Simulation summary

B2 PdMn
functional: HSE06
remark: not the ground state
V/N: 15.6 Å³ per atom
expt.: volume = 15.63 Å³/atom (diffraction)

MgCd2Zn4Te7 (space group R3m)
functional: PBEsol
V/N: 30.4 Å³ per atom

Cs4RbKBi2 intermetallic (space group P-6, no. 174)
functional: r2SCAN
V/N: 54.9 Å³ per atom

Ti5Nb4Al intermetallic (space group P4/mmm, no. 123)
functional: r²SCAN+SOC
V/N: 17.2 Å³ per atom

RbIBr2 (space group R-3m, no. 166), [0001] axis strained uniaxially by +2.4%
functional: MS1
V/N: 56.3 Å³ per atom

Cr3C2 (space group Cmcm)
functional: MACE-MPA-0 (machine-learned potential)
V/N: 8.7 Å³ per atom
expt.: Cr3C2 (Pnma): volume = 9.02 Å³/atom (diffraction)

Mg2CdHgTe4 (space group I-4), -3% biaxial strain in the (001) plane
functional: r2SCAN
V/N: 33.7 Å³ per atom

Y4Zn3In intermetallic (space group R-3m, no. 166), +2% biaxial strain parallel to (11-20)
functional: PBEsol
V/N: 23.4 Å³ per atom

chalcopyrite MgGeP2, under an applied pressure of 6 GPa
functional: MS2
V/N: 20.5 Å³ per atom

zirconium oxide (Zr2O) (space group P-3m1, no. 164)
functional: mBEEF
V/N: 16.0 Å³ per atom

Li3N (space group P6/mmm), +2% biaxial strain in the (0001) plane
functional: PBEsol
V/N: 11.2 Å³ per atom
expt.: unstrained Li3N (P6/mmm): volume = 11.36 Å³/atom (diffraction)

ZrPdAg (space group I4mm)
functional: r2SCAN
V/N: 18.0 Å³ per atom